DFT results

crystal  space group  method  remark  formation energy [eV/atom]  observed
Al₆CuLa  P4/mmm, #123  r2SCAN-L  -  -0.34  -
NbW₂Sb  P4₂/mmc, #131  optB88-vdW  doubtful: it includes the strain energy of another functional's geometry  0.37  -
CrWMo2Pt8  I4/mmm  DFT (PBEsol)  -  -0.32  -
InSc2Al2N5  Imm2  DFT (PBEsol)  -  -1.20  -
SnPdSb  F4̄3m, #216  N12  -  -0.38  -
Co₃Mo  I4/mmm, #139  DFT (PBEsol)  -  -0.02  Co3Mo (P63/mmc): formation enthalpy = -21.2 kJ/mol (298 K, solid-electrolyte emf data)
TiLa₂MgO₆  C2/m, #12  HSE06 hybrid DFT  -  -3.40  -
AgHf₅  P4/mmm, #123  MS2  -  -0.02  -
TaWNb₂C₄  Cm, #8  SOGGA11  -  -0.41  -
AlTi₃N  P4/mbm, #127  r2SCAN meta-GGA  -  -1.06  -
SnNi₂Zr₂  Cmmm, #65  r2SCAN meta-GGA  -  -0.57  -
HgLiCsTe₂  Cmme, #67  rev-vdW-DF2  -  -0.80  -